When Cu2ZnGeTe4 in #40 is calculated with SevenNet-l3i5 (machine-learned potential), the VRH shear modulus G is 13.99 GPa, the Hill Young's modulus EH is 37.96 GPa, the max. Γ phonon freq. (computed cell) is 195.5 1/cm, the configurational energy (I-4 ordering taken as zero) is 44.04 meV/atom, the Hill-averaged Poisson ratio is 0.357 and the longitudinal wave velocity of the polycrystalline aggregate is 3.325 km s⁻¹.
We ran PET-OMat-S (machine-learned potential) on TiNbNi2Al4 in Pmm2 and found that its VRH shear modulus G is 43.17 GPa, its Hill Young's modulus EH is 116.7 GPa, its Hill-averaged Poisson ratio is 0.352, its longitudinal wave velocity of the polycrystalline aggregate is 6.029 km s⁻¹, its isotropic aggregate VS is 2.880 km s⁻¹ and its Debye temperature from elastic wave velocities is 394.6 K.
When Al2WO6 in P-31m is calculated with PET-OMat-S+D3(BJ) (machine-learned potential), the VRH shear modulus G is 168.9 GPa, the Hill Young's modulus EH is 412.5 GPa, the single-crystal elastic constant C11 is 446.6 GPa, the single-crystal elastic constant C12 is 138.8 GPa, the single-crystal elastic constant C13 is 159.2 GPa and the single-crystal elastic constant C33 is 413.5 GPa.
When LuInO3 in #161 (on the lattice of LuBiO3) is calculated with MACE-MPA-0 (machine-learned potential), the VRH shear modulus G is 47.08 GPa, the Hill Young's modulus EH is 116.0 GPa, the single-crystal elastic constant C11 is 150.7 GPa, the single-crystal elastic constant C12 is 54.65 GPa, the single-crystal elastic constant C13 is 25.47 GPa and the single-crystal elastic constant C33 is 140.1 GPa.
We ran PET-OMAD-S (machine-learned potential) on Ga3Al2N4P in #160 and found that its VRH shear modulus G is 76.14 GPa, its Hill Young's modulus EH is 195.9 GPa, its single-crystal elastic constant C11 is 255.7 GPa, its single-crystal elastic constant C12 is 101.7 GPa, its single-crystal elastic constant C13 is 85.68 GPa and its single-crystal elastic constant C33 is 325.4 GPa.
When Y2AuCu in #225 is calculated with PET-MAD-S 1.6 (machine-learned potential), the VRH shear modulus G is 31.19 GPa, the Hill Young's modulus EH is 82.73 GPa, the single-crystal elastic constant C11 is 117.2 GPa, the single-crystal elastic constant C12 is 60.53 GPa, the single-crystal elastic constant C44 is 33.26 GPa and the Hill-averaged Poisson ratio is 0.326.
When CaC2-II in #15 is calculated with r²SCAN, the VRH shear modulus G is 18.29 GPa, the Hill Young's modulus EH is 49.50 GPa, the Hill-averaged Poisson ratio is 0.353, the longitudinal wave velocity of the polycrystalline aggregate is 6.041 km s⁻¹ and the isotropic aggregate VS is 2.879 km s⁻¹.
We ran HSE on Ti7FeN2 in #225 (remark: not the ground state; doubtful) and found that its VRH shear modulus G is 68.68 GPa, its Hill Young's modulus EH is 181.9 GPa, its single-crystal elastic constant C11 is 244.8 GPa, its single-crystal elastic constant C12 is 136.2 GPa, its single-crystal elastic constant C44 is 80.37 GPa and its Hill-averaged Poisson ratio is 0.324.
We ran MACE-MPA-0 (machine-learned potential) on Ba4Ga3Si in #25 and found that its VRH shear modulus G is 9.69 GPa, its Hill Young's modulus EH is 25.37 GPa, its Hill-averaged Poisson ratio is 0.309, its longitudinal wave velocity of the polycrystalline aggregate is 2.744 km s⁻¹, its isotropic aggregate VS is 1.442 km s⁻¹ and its Debye temperature from elastic wave velocities is 146.7 K.
When Rb2InBiI6 in #146 is calculated with MACE-MPA-0 (machine-learned potential), the VRH shear modulus G is 3.80 GPa, the Hill Young's modulus EH is 10.31 GPa, the single-crystal elastic constant C11 is 19.34 GPa, the single-crystal elastic constant C12 is 10.93 GPa, the single-crystal elastic constant C13 is 10.41 GPa and the single-crystal elastic constant C33 is 11.28 GPa.
We ran BEEF-vdW on LaTaN2O in P4mm and found that its VRH shear modulus G is 37.21 GPa, its Hill Young's modulus EH is 102.8 GPa, its single-crystal elastic constant C11 is 309.0 GPa, its single-crystal elastic constant C12 is 123.4 GPa and its single-crystal elastic constant C13 is 100.8 GPa.
When Ba2ZnWO6 in #225 is calculated with GGA-PBEsol, the VRH shear modulus G is 62.43 GPa, the Hill Young's modulus EH is 163.5 GPa, the single-crystal elastic constant C11 is 197.0 GPa, the single-crystal elastic constant C12 is 115.8 GPa and the single-crystal elastic constant C44 is 83.31 GPa.
We ran PET-MAD-S 1.6 (machine-learned potential) on In2PAs in #123 and found that its VRH shear modulus G is 39.35 GPa, its Hill Young's modulus EH is 99.44 GPa, its single-crystal elastic constant C11 is 118.3 GPa, its single-crystal elastic constant C12 is 58.76 GPa, its single-crystal elastic constant C13 is 32.32 GPa and its single-crystal elastic constant C33 is 146.9 GPa.
We ran MACE-MPA-0 (machine-learned potential) on Mn2In3 in P4/m (on the lattice of Ti2In3) and found that its VRH shear modulus G is 17.20 GPa, its Hill Young's modulus EH is 46.60 GPa, its single-crystal elastic constant C11 is 81.27 GPa, its single-crystal elastic constant C12 is 49.91 GPa, its single-crystal elastic constant C13 is 37.40 GPa and its single-crystal elastic constant C33 is 71.81 GPa.
When LaYAsSb in #160 is calculated with MACE-MPA-0 (machine-learned potential), the VRH shear modulus G is 37.30 GPa, the Hill Young's modulus EH is 92.69 GPa, the single-crystal elastic constant C11 is 104.7 GPa, the single-crystal elastic constant C12 is 31.83 GPa, the single-crystal elastic constant C13 is 41.91 GPa and the single-crystal elastic constant C33 is 99.33 GPa.
We ran rVV10 on C13H9BrN2O2Te in #14 and found that its VRH shear modulus G is 5.51 GPa, its Hill Young's modulus EH is 14.76 GPa and its Hill-averaged Poisson ratio is 0.339.
When Rh3CuZn4 in Cmcm is calculated with PET-OMat-S (machine-learned potential), the VRH shear modulus G is 62.13 GPa, the Hill Young's modulus EH is 164.6 GPa, the Hill-averaged Poisson ratio is 0.324, the longitudinal wave velocity of the polycrystalline aggregate is 4.969 km s⁻¹, the isotropic aggregate VS is 2.534 km s⁻¹ and the Debye temperature from elastic wave velocities is 354.2 K.
We ran PET-MAD-S 1.6 (machine-learned potential) on Nb2GaAl3 in #166 and found that its VRH shear modulus G is 93.01 GPa, its Hill Young's modulus EH is 229.2 GPa, its single-crystal elastic constant C11 is 269.2 GPa, its single-crystal elastic constant C12 is 76.52 GPa, its single-crystal elastic constant C13 is 81.83 GPa and its single-crystal elastic constant C33 is 265.3 GPa.
We ran HSE on Ag4CuAl3 in #10 (remark: doubtful) and found that its VRH shear modulus G is 35.00 GPa, its Hill-averaged Poisson ratio is 0.340, its longitudinal wave velocity of the polycrystalline aggregate is 4.406 km s⁻¹, its isotropic aggregate VS is 2.168 km s⁻¹ and its Debye temperature from elastic wave velocities is 287.3 K.
When Mo6SnGe in #123 is calculated with PET-MAD-S 1.6 (machine-learned potential), the VRH shear modulus G is 64.32 GPa, the Hill Young's modulus EH is 174.0 GPa, the single-crystal elastic constant C11 is 282.3 GPa, the single-crystal elastic constant C12 is 151.9 GPa, the single-crystal elastic constant C13 is 155.1 GPa and the single-crystal elastic constant C33 is 285.9 GPa.
We ran PET-MAD-S 1.6 (machine-learned potential) on RbKPb2As2 in #156 and found that its VRH shear modulus G is 14.75 GPa, its Hill Young's modulus EH is 36.75 GPa, its single-crystal elastic constant C11 is 43.01 GPa, its single-crystal elastic constant C12 is 15.77 GPa, its single-crystal elastic constant C13 is 15.39 GPa and its single-crystal elastic constant C33 is 38.20 GPa.
When ZrPt5Ag2 in #139 (on the lattice of ZrPt5Cu2) is calculated with EAM (force field), the VRH shear modulus G is 59.61 GPa, the Hill Young's modulus EH is 167.1 GPa, the single-crystal elastic constant C11 is 331.8 GPa, the single-crystal elastic constant C12 is 230.2 GPa, the single-crystal elastic constant C13 is 276.9 GPa and the single-crystal elastic constant C33 is 336.5 GPa.
When HfSc3Zn8 in P3m1 is calculated with MACE-MPA-0 (machine-learned potential), the VRH shear modulus G is 46.11 GPa, the Hill Young's modulus EH is 117.1 GPa, the single-crystal elastic constant C11 is 146.4 GPa, the single-crystal elastic constant C12 is 50.21 GPa, the single-crystal elastic constant C13 is 55.32 GPa and the single-crystal elastic constant C33 is 148.2 GPa.
We ran PET-OMAD-S (machine-learned potential) on W11Ru in #71 and found that its VRH shear modulus G is 113.7 GPa, its Hill Young's modulus EH is 302.4 GPa, its Hill-averaged Poisson ratio is 0.330, its longitudinal wave velocity of the polycrystalline aggregate is 4.872 km s⁻¹, its isotropic aggregate VS is 2.452 km s⁻¹ and its Debye temperature from elastic wave velocities is 328.0 K.
We ran PET-OMAD-S (machine-learned potential) on Zr2Hf2Ge3 in #12 and found that its VRH shear modulus G is 42.02 GPa, its Hill Young's modulus EH is 109.7 GPa, its Hill-averaged Poisson ratio is 0.306, its longitudinal wave velocity of the polycrystalline aggregate is 4.181 km s⁻¹, its isotropic aggregate VS is 2.212 km s⁻¹ and its Debye temperature from elastic wave velocities is 267.1 K.
We ran PET-OMat-S (machine-learned potential) on PuCo3C in #221 and found that its VRH shear modulus G is 39.44 GPa, its Hill Young's modulus EH is 110.9 GPa, its single-crystal elastic constant C11 is 281.4 GPa, its single-crystal elastic constant C12 is 152.3 GPa, its single-crystal elastic constant C44 is 28.04 GPa and its Hill-averaged Poisson ratio is 0.405.
We ran SevenNet-l3i5 (machine-learned potential) on HgTl2PbBr4 in #12 (remark: doubtful: it relaxed to a cell whose proportions differ from the given one's by over 8%) and found that its VRH shear modulus G is 2.75 GPa, its Hill Young's modulus EH is 6.98 GPa, its Hill-averaged Poisson ratio is 0.268, its longitudinal wave velocity of the polycrystalline aggregate is 1.195 km s⁻¹, its isotropic aggregate VS is 0.673 km s⁻¹ and its Debye temperature from elastic wave velocities is 65.84 K.
When CaH2Se2 in P-3m1 is calculated with rVV10, the VRH shear modulus G is 7.81 GPa, the Hill Young's modulus EH is 20.53 GPa, the single-crystal elastic constant C11 is 34.74 GPa, the single-crystal elastic constant C12 is 21.61 GPa and the single-crystal elastic constant C13 is 9.79 GPa.
We ran MACE-MPA-0 (machine-learned potential) on SrAgO2 in Cmmm and found that its VRH shear modulus G is 37.49 GPa, its Hill Young's modulus EH is 97.06 GPa, its Hill-averaged Poisson ratio is 0.294, its longitudinal wave velocity of the polycrystalline aggregate is 4.666 km s⁻¹, its isotropic aggregate VS is 2.519 km s⁻¹ and its Debye temperature from elastic wave velocities is 332.3 K.
When Ba2MnTeO6 in #225 is calculated with r²SCAN, the VRH shear modulus G is 69.21 GPa, the Hill Young's modulus EH is 176.5 GPa, the single-crystal elastic constant C11 is 199.0 GPa, the single-crystal elastic constant C12 is 96.80 GPa, the single-crystal elastic constant C44 is 84.79 GPa and the highest spin magnetic moment among all atomic sites is 4.497 Bohr magnetons. In the lab, it shows an ordered moment of 4.34 μB (for Mn, 2.1 K, neutron powder diffraction).
When AgCuZnSnSe4 in #1 is calculated with PET-OMat-S (machine-learned potential), the VRH shear modulus G is 18.83 GPa, the Hill Young's modulus EH is 50.27 GPa, the max. Γ phonon freq. (computed cell) is 218.3 1/cm, the configurational energy (I-4 ordering taken as zero) is -3.594 meV/atom, the Hill-averaged Poisson ratio is 0.335 and the longitudinal wave velocity of the polycrystalline aggregate is 3.723 km s⁻¹.
We ran SevenNet-0 (machine-learned potential) on BiGaCl6 in #148 and found that its VRH shear modulus G is 13.09 GPa, its Hill Young's modulus EH is 30.86 GPa, its single-crystal elastic constant C11 is 32.15 GPa, its single-crystal elastic constant C12 is 1.23 GPa, its single-crystal elastic constant C13 is 10.86 GPa and its single-crystal elastic constant C33 is 37.69 GPa.